Computed values

At the GGA-PBEsol level, AuNiIn<sub>2</sub> [P3m1, trigonal] shows a D<sub>calc</sub> of 10.68 g/cc, a mean distance to the closest neighbouring atom of 2.642 Å, a lattice constant a of 3.234 Å, a cell parameter along the c axis of 8.333 Å and a ⟨d⟩ from the Ni site to its 6 NNs of 2.572 Å.

At the r²SCAN level, Be2C [Fm-3m] shows a calculated min. direct gap of 4.648 eV.

According to MACE-MPA-0 (machine-learned potential), WMo<sub>2</sub>Ni [P4/mmm, tetragonal] has an incompressibility of 275 GPa.

At the MEAM (force field) level, MnFeCo<sub>3</sub>Ni<sub>3</sub> [P4mm, tetragonal] shows a lowest optical phonon frequency at Γ (imaginary shown as negative) of 140.7 1/cm.

In experiments on Hg2SO4 (P2/c), a = 6.28, b = 4.427, c = 8.367 Å (X-ray diffraction, on the paper's own axes). At the r2SCAN+D3(BJ) level, Hg<sub>2</sub>SO<sub>4</sub> [P2/c, monoclinic] shows a lattice constant a of 6.336 Å, a unit-cell edge length b of 4.390 Å, a cell parameter along the c axis of 8.366 Å, a D<sub>calc</sub> of 7.103 g/cc, a mean distance to the closest neighbouring atom of 1.688 Å and a lattice angle β of the conventional cell of 92.41 deg.

At the GGA-PBEsol level, CdZnSSe [R3m, rhombohedral] (same cell size and shape as MgZnSSe) (remark: without LO-TO splitting) shows an ω<sub>max</sub>(Γ) of 321 1/cm.

According to MACE-MPA-0 (machine-learned potential), IrCr<sub>2</sub>BiO<sub>8</sub> [Cmmm, orthorhombic] has an atomic volume of 12 Å³/atom.

According to HISS, Mn2GeCl6 [C2/m] has a harmonic average of the effective mass of holes over crystal directions of 1.507 m0 and a largest atomic spin magnetic moment of 4.645 μ_B.

In experiments on LaAlO3 (R-3c), the bulk modulus is 190 GPa. According to MACE-MPA-0+D3(BJ) (machine-learned potential), rhombohedral perovskite LaAlO<sub>3</sub> (remark: doubtful: the cell is unstable against strain in DFT) has an incompressibility of 195 GPa.

At the GW (G0W0 from r2SCAN) level, ScGaO<sub>3</sub> [Pmn2<sub>1</sub>, orthorhombic] shows a calculated bandgap of 5.3 eV.

At the PET-OMat-S (machine-learned potential) level, Ba<sub>4</sub>SbTe<sub>2</sub>I [P2, monoclinic] shows a Hill shear modulus of 13.92 GPa, an E<sub>Hill</sub> of 34.93 GPa, a highest Γ-point phonon frequency of the simulation cell of 118.6 1/cm, an energy relative to the I4/mmm ordering of -4.093 meV atom⁻¹, a ν<sub>H</sub> of 0.255 and a polycrystalline longitudinal elastic wave velocity v<sub>l</sub> of 2.966 km/s.

At the r2SCAN+rVV10 level, Rh<sub>2</sub>Co<sub>8</sub>Ni [C2/m, monoclinic] shows a magnetization M of 1.6 μ_B/atom.

At the GGA-PBEsol level, TaTi<sub>5</sub>C<sub>4</sub> [P3m1, trigonal] shows a heat of formation of -0.7 eV per atom.

As measured, Ba2YSbO6 (Fm-3m) has a = 8.403 Å. According to HSE, double perovskite Ba2YSbO6 [Fm-3m] has a lattice constant a of 8.414 Å, a D<sub>calc</sub> of 6.481 g/cc and a mean distance to the closest neighbouring atom of 2.209 Å.

At the SevenNet-l3i5 (machine-learned potential) level, Zr<sub>6</sub>CuSn [Pm-3, cubic] (+2% uniaxial deformation along [111]) shows an atomic volume of 21 Å³/atom.

According to MACE-MPA-0 (machine-learned potential), Lu<sub>2</sub>AlNbO<sub>7</sub> [Cm, monoclinic] has a heat of formation of -3.4 eV per atom.

At the vdW-DF-cx level, IrCoPbO6 [P-31c] shows an average DOS within approximately ±0.4 eV of the Fermi level of 0.708 states/eV per atom.

According to WC, Pb<sub>3</sub>Ge<sub>5</sub>Se<sub>2</sub>Te<sub>6</sub> [Cm, monoclinic] has a calculated bandgap of 0.3 eV.

According to PET-OMat-S (machine-learned potential), CuNiSn<sub>8</sub> [C222, orthorhombic] has an incompressibility of 43 GPa.

According to PET-OMat-S (machine-learned potential), Ni<sub>3</sub>GeS<sub>4</sub> [Fmm2, orthorhombic] has an atomic volume of 17 Å³/atom.

At the GGA-PBEsol level, HgZnSSe [R3m] shows an atomic volume of 24 Å³/atom.

At the LAK level, matlockite-type PbFBr (remark: doubtful: it includes the strain energy of another functional's geometry) shows a heat of formation of -2.1 eV per atom.

According to GGA-PBEsol, MgYIr4 [F-43m] has an average DOS within approximately ±0.2 eV of the Fermi level of 0.918 states/eV per atom, a Hill shear modulus of 70.68 GPa, an E<sub>Hill</sub> of 191.2 GPa, a c<sub>11</sub> of 270.6 GPa, a c<sub>12</sub> of 188.2 GPa and a c<sub>44</sub> of 101.5 GPa.

At the AK13 level, NOIF4 [I4cm] (at 1 GPa) (remark: doubtful) shows an electron effective mass m* of 3.60 m0.

According to r²SCAN, Ba<sub>2</sub>MgP<sub>2</sub> [Cmc2<sub>1</sub>, orthorhombic] has a harmonic average of the effective mass of holes over crystal directions of 0.566 m0.

Experimentally, K (Im-3m) has a shear modulus of 1.3 GPa (bcc), a Young's modulus of 3.6 GPa (bcc), a C11 of 3.69 GPa (bcc, single crystal) and a C12 of 3.2 GPa. According to WC, bcc K has an average DOS within approximately ±0.2 eV of the Fermi level of 0.741 states/eV per atom, an average band velocity magnitude at E<sub>F</sub> of 8.362 10⁵ m/s, a Hill shear modulus of 1.26 GPa, an E<sub>Hill</sub> of 3.37 GPa, a c<sub>11</sub> of 3.89 GPa and a c<sub>12</sub> of 3.21 GPa.

At the LDA level, ZrCrIr<sub>6</sub> [P4/mmm, tetragonal] shows an incompressibility of 338 GPa.

At the rMS-RPBEl level, Au<sub>4</sub>Ge [P4/nbm, tetragonal] shows a reflectance at 589 nm of 70.84 %, an optical constant n at 589 nm of 2.432, an optical constant k at λ = 589 nm of 4.646, an optical constant n at 193 nm of 1.350 and an optical constant k at λ = 193 nm of 1.828.

At the r2SCAN+D3(BJ) level, C<sub>2</sub>HgN<sub>2</sub>O<sub>2</sub> [C2/m, monoclinic] shows an electron effective mass m* of 2.17 m0.

At the r²SCAN level, Sr2RuRhO6 [R-3] shows a heat of formation of -2.0 eV per atom.

At the HSE level, alpha-UH2O4 shows a calculated min. direct gap of 3.939 eV and a harmonic average of the effective mass of holes over crystal directions of 1.416 m0.

At the AM05 level, CoPd<sub>2</sub>NiSi<sub>4</sub> [Pm, monoclinic] shows an average DOS within approximately ±0.2 eV of the Fermi level of 0.269 states/eV per atom.